Computed values

compound & space group & case & functional & remark & atomic volume [Å³ per atom] & lab value \\
\hline
NiPtBi$_3$ & P2$_1$/m, monoclinic & P = 2 GPa & r2SCAN meta-GGA & - & 22.9 & - \\
RhCu$_7$ & Fm$\bar{3}$m, cubic & - & DFT (PBEsol) & - & 11.7 & - \\
Nb$_3$Au$_2$ & I4/mmm, tetragonal & -1% (001) biaxial strain & PET-OMAD-S (machine-learned potential) & - & 17.1 & unstrained Nb3Au2 (I4/mmm): volume 17.34 Å³/atom (diffraction) \\
Mg$_3$CuZn$_2$CdSi$_2$ & Amm2, orthorhombic & - & r2SCAN meta-GGA & - & 17.1 & - \\
LaPd$_2$SbAs & P4/nmm, tetragonal & - & HSE06 hybrid DFT & - & 21.1 & - \\
LiOsI$_6$ & R$\bar{3}$m, rhombohedral & P = 1 GPa & DFT (PBEsol) & - & 38.6 & - \\
S & Pm$\bar{3}$m, cubic & - & DFT-LDA & - & 16.4 & S (Fddd): volume 25.52 Å³/atom (diffraction) \\
Pb$_3$Zn$_2$S$_2$Te$_3$ & Imm2, orthorhombic & - & DFT (PBEsol) & - & 33.0 & - \\
Sc2Zr2Se3S3 & Pm & - & MACE-MPA-0 (machine-learned potential) & - & 23.1 & - \\
Br & Cmce, orthorhombic & - & rev-vdW-DF2 & - & 30.8 & volume 32.99 Å³/atom (170 K, diffraction) \\
La2VNiO6 & R-3 & -1% biaxial strain in the (0001) plane & PET-OMat-S (machine-learned potential) & not the ground state & 12.1 & - \\
Mn$_3$AlB$_4$ & Pmmm, orthorhombic & +1% (001) biaxial strain & r2SCAN+rVV10 & doubtful & 9.0 & - \\
Sn$_2$PN$_3$ & P2$_1$, monoclinic & - & DFT-LDA & - & 13.2 & - \\
Ta$_2$Nb$_2$Ni$_5$ & Immm, orthorhombic & - & HSE12 & - & 13.6 & - \\
GaY2N3 & Amm2 & - & r2SCAN meta-GGA & - & 15.3 & - \\
ilmenite-type ZnSnO3 & R-3 & - & DFT (PBEsol) & - & 11.4 & - \\
TaNbWMo & Imm2, orthorhombic & - & DFT (PBEsol) & - & 16.4 & - \\
MgGeO3 & R3 & - & HSE06 hybrid DFT & - & 9.5 & MgGeO3 (C2/c): volume 10.88 Å³/atom (293 K, diffraction) \\
ScCr$_2$AlO$_6$ & R3, rhombohedral & - & HSE06 hybrid DFT & - & 9.8 & - \\
CrSi & P2$_1$/c, monoclinic & - & DFT (PBEsol) & - & 11.6 & CrSi (P213): volume 12.33 Å³/atom (diffraction) \\
Cu$_2$TiF$_6$ & P$\bar{3}$1m, trigonal & - & r2SCAN meta-GGA & - & 11.8 & - \\
Hg$_3$SeTe$_2$ & I$\bar{4}$m2, tetragonal & P = 2 GPa & r2SCAN meta-GGA & - & 32.2 & - \\
Mo$_3$PtS$_7$Te & Pm, monoclinic & - & r2SCAN+D3(BJ) & - & 19.8 & - \\
Sb$_5$AlN$_3$As$_3$ & P3m1, trigonal & - & r2SCAN meta-GGA & - & 21.5 & - \\